DFT results

Compound  Space group  System  Functional  Remark  Highest-frequency Γ mode without LO–TO splitting [cm^-1]  measured
lanthanum gallium silicide (La2GaSi3)  Pmm2  -  PET-OMAD-S (machine-learned potential)  without LO-TO splitting  404  -
Fe5Ni intermetallic  P4/mmm  -  PET-OMat-S (machine-learned potential)  not the ground state; without LO-TO splitting  308  -
Cu3Au-type Ir3Ta  -  at 6 GPa  PET-MAD-S 1.6 (machine-learned potential)  without LO-TO splitting  181  -
NaYS2  R-3m  -  PBEsol  without LO-TO splitting  272  highest zone-centre phonon = 279 cm⁻¹ (powder, Raman)
BaSi6N8O  Imm2  at 3 GPa  r²SCAN  without LO-TO splitting  1172  -
TiCu3Ga4  P4/mmm  -  PBEsol  without LO-TO splitting  261  -
iron cobalt platinum nitride (FeCo2PtN)  P4/mmm  -  SevenNet-0 (machine-learned potential)  without LO-TO splitting  469  -
ordered Ge0.5Si2.5C  Amm2  at 4.5 GPa  r²SCAN  without LO-TO splitting  657  -
francium gold chloride (Fr2AuCl5)  P4/mmm  -  PBEsol  without LO-TO splitting  279  -
W3Mn  Cmmm  -  PBEsol  without LO-TO splitting  279  -
CsNO3  Pmmn  +1% biaxial strain in the (100) plane  SOGGA  without LO-TO splitting  1424  -
rubidium thallium indium chloride (RbTlIn2Cl4)  P2/m  +3.6% biaxial strain in the (010) plane  PBEsol  without LO-TO splitting  150  -
Co2ZnSn intermetallic  Fm-3m  +1.6% biaxial strain in the (110) plane  r²SCAN  without LO-TO splitting  231  -
palmierite-type V2Sr3O8  -  -1.2% biaxial strain in the (0001) plane  r²SCAN  without LO-TO splitting  898  -
strontium calcium iridium germanide (SrCaIr4Ge4)  Cmmm  +0.5% biaxial strain in the (001) plane  r²SCAN  without LO-TO splitting  257  -
LaHg3Al intermetallic  I4mm  +1% biaxial strain in the (001) plane  HSE06  without LO-TO splitting  296  -